ordered MgMnSi0.75Ge0.25 (I4mm) was studied in DFT (LDA) (remark: not the ground state), where its volume equals 14.8 Å³/atom.

Within DFT-PBEsol, RbGaGeCl6 (P312) (remark: doubtful) is found to have a hole mass (harmonic mean over directions) of 7.024 m_e.

Within hybrid DFT (HSE06), the vanadium iron antimonide VFeSb (P6_3/mmc) (-3% uniaxial strain along [1-100]) (remark: doubtful) is found to have a spin polarisation near the Fermi level of 8.33 % and a largest spin moment on one atom of 2.570 μB.

Within HISS, the silver magnesium aluminum oxide AgMg2AlO4 (I-42m) is found to have a computed band gap of 3.59 eV.

Within r²SCAN+D3(BJ)+SOC, CuGa2AsS2 (I-4m2) is found to have a formation energy of -0.62 eV/atom.

the lanthanum yttrium oxide La3YO8 (Cm) was studied in SOGGA11-X, where its computed band gap equals 7.59 eV.

Au5Sn intermetallic (R32) (-0.75% uniaxial strain along [0001]) was studied in r²SCAN+D3(BJ)-ATM+SOC, where its density of states within about 0.2 eV of the Fermi level equals 0.270 states/eV per atom.

LaY2Cd3 (P-3m1) was studied in DFT (r2SCAN), where its density of states within about 0.4 eV of the Fermi level equals 0.882 states/eV per atom and its energy of mixing from LaCd and YCd in the Pm-3m structure equals 16.9 meV/atom.

the francium cadmium hydride Fr2CdH4 (I4/mmm) (+5.4% shear strain between [001] and [110]) was studied in r²SCAN+D3(BJ), where its energy relative to the unstrained cell equals 1.314 meV/atom and its shear stress equals 0.391 GPa.

the vanadium iron fluoride VFeF6 (R-3) (+2% biaxial strain in the (0001) plane) was studied in HSE12 (remark: doubtful: the cell's symmetry or starting geometry may have kept it from a lower structure), where its volume equals 14.2 Å³/atom.

the silver tin bromide AgSnBr3 (P1) (on the lattice of AgSnCl3) was studied in DFT-PBEsol, where its mean electronic relative permittivity equals 5.612 and its long-wavelength refractive index (mean over directions) equals 2.369.

RbCdCl3 (rubidium cadmium chloride) (P6_3/mmc) was studied in hybrid DFT (HSE06), where its lowest optical phonon at the zone centre (negative if imaginary) equals -26.59 cm⁻¹.

Within PET-OMat-S (machine-learned potential), the iridium nickel silicide IrNiSi4 (R-3m) is found to have a volume of 14.5 Å³/atom.

Within DFT (LDA), CdGa4P4Se (R3m) is found to have a volume of 21.0 Å³/atom.

Within DFT-PBEsol, CaCdAg4 intermetallic (F-43m) is found to have a volume of 19.7 Å³/atom.

Within DFT (r2SCAN), Mn2GaC MAX phase (P6_3/mmc) is found to have a density of states within about 0.2 eV of the Fermi level of 0.371 states/eV per atom, a spin polarisation near the Fermi level of -34.75 % and a largest spin moment on one atom of 2.537 μB. Experiment gives Mn2GaC (P63/mmc) an ordered moment of 1.51 μB (film, 150 nm, for Mn, 300 K, neutron diffraction).

ordered Ba0.8Sr0.2O (I4/m) (+1.12% shear strain between [110] and [001]) was studied in r²SCAN+D4, where its static dielectric constant equals 48.9.

ZnTiO3 (zinc metatitanate) (Cmc2_1) was studied in r²SCAN+D3(BJ), where its static dielectric constant equals 103.8. When ZnTiO3 (R-3) is measured, the static permittivity is 19 (microwave dielectric resonator).

Within DFT (r2SCAN), half-Heusler LiCdAs (F-43m) is found to have a volume of 20.6 Å³/atom.

Ca4GeAs (P4/mmm) (on the lattice of Ca4SnAs) was studied in DFT-PBEsol, where its resistivity from phonons at 300 K (in the basal plane) equals 41.47 μΩ cm, its resistivity from phonons at 300 K (along c) equals 36.29 μΩ cm, its electron-phonon coupling constant λ equals 0.205 and its electrons' mean free path at 300 K equals 8.121 nm.

Within PET-MAD-S 1.6 (machine-learned potential), BaMgAg2Zn intermetallic (Imm2) (remark: without LO-TO splitting) is found to have a highest zone-center phonon of 203 cm-1.

Within hybrid DFT (HSE06), A15 V3Ir (Pm-3n) (-1.5% uniaxial strain along [001]) is found to have a density of states within about 0.2 eV of the Fermi level of 0.342 states/eV per atom, an energy relative to the unstrained cell of 4.392 meV/atom and a uniaxial stress, positive in tension of -7.122 GPa.

Within hybrid DFT (HSE06), LiAlS2 (R-3m) (on the lattice of LiRhS2) is found to have a mean distance to the nearest neighbour of 2.467 Å and a mean distance from the Al site to its 6 nearest neighbours of 2.427 Å.

ZrTiAg intermetallic (I4mm) (+1% uniaxial strain along [100]) was studied in DFT (r2SCAN) (remark: without LO-TO splitting), where its highest zone-center phonon equals 251 cm-1.